Computed values

Crystal; Symmetry; Case; Method; Remark; Average volume per atom [Å^3/atom]; expt.
Sc2MnVO6; R3; -; MACE-MPA-0 (machine-learned potential); -; 11.7; -
CrZrN2; C2/m; spins parallel; PBEsol; -; 10.2; -
L12 Pt3Ti; -; +0.5% uniaxial strain parallel to [001]; rMS-RPBEl; -; 14.9; unstrained Pt3Ti (Pm-3m): volume 14.80 Å³/atom (diffraction)
MoNbW3; #42; +3% uniaxial strain parallel to [010]; PBEsol; -; 16.1; -
Fe2Pt5Ni3; C2/m; +2% uniaxial strain along [010]; PBEsol; -; 13.2; -
Fe3Ni2; #123; +1.6% uniaxial strain parallel to [100]; r2SCAN; -; 11.4; -
chalcopyrite AgInTe2; -; -; MACE-MPA-0 (machine-learned potential); -; 35.1; volume 33.02 Å³/atom (diffraction)
Mg4SSe2Te; #21; +1.6% uniaxial strain parallel to [001]; PET-OMat-S (machine-learned potential); -; 27.7; -
InMn4Ti; #216; -; PET-OMat-S (machine-learned potential); -; 13.3; -
O8SSeTe2; #8; -1.6% uniaxial strain parallel to [100]; MACE-MPA-0 (machine-learned potential); -; 16.2; -
Cu2La3Sn4; #12; -; r2SCAN; -; 26.7; -
Cr3Ge; #194; -; HSE06; -; 12.0; -
tetragonal perovskite BaO3Ti; -; +2.4% uniaxial strain parallel to [110]; rigid-ion Morse (force field); doubtful; 13.0; unstrained BaO3Ti (P4mm): volume 12.86 Å³/atom (diffraction)
GeMn4SiW2; #123; -; PBEsol; -; 12.1; -
Sb2W; #58; -; PET-OMAD-S (machine-learned potential); -; 22.6; -
AgAl2Cu2Rh3; #47; -; r2SCAN; -; 13.4; -
RhTa5; #65; +2% uniaxial strain parallel to [100]; BEEF-vdW; -; 17.6; -
Zr8Rh2FeNi; P4212; -0.75% biaxial strain in the (001) plane; r2SCAN; -; 19.1; -
Al3AuGe2In3; #189; +2.4% biaxial strain parallel to (10-10); MACE-MPA-0 (machine-learned potential); -; 21.3; -
HfSn2PtS8; P3m1; +3.6% biaxial strain in the (0001) plane; LDA; -; 21.4; -
Tl2VSCl5; I4mm; +2% biaxial strain in the (001) plane; HSE06; -; 27.1; -
OSiTi3; #221; -; MS-B86bl; -; 13.5; -
μ-Co6Ta7; -; -; MACE-MPA-0 (machine-learned potential); -; 14.4; -
Ge2Si7Sn3; #8; +2.4% uniaxial strain parallel to [001]; PBEsol; -; 23.7; -
O3SnZr; #38; +0.5% biaxial strain parallel to (010); PBEsol; -; 14.4; -
tetragonal perovskite KNbO3; -; -; HSE06; -; 12.9; volume 12.98 Å³/atom (diffraction)
ClITeZr; #160; -; r2SCAN+D3(BJ); -; 30.6; -
SrPtBr6; R-3; -; AM05; -; 29.5; -
BrC3N; #11; -; HSE06+D3; -; 20.5; -
Cu2Ge12LaSr; #139; +1% biaxial strain parallel to (100); r2SCAN; -; 20.7; -
Rh4Ni3PtGe4; P-43m; at 12 GPa; PBEsol; -; 13.8; -
CI3F; Pnma; at 3 GPa; MACE-MPA-0+D3(BJ) (machine-learned potential); -; 27.5; -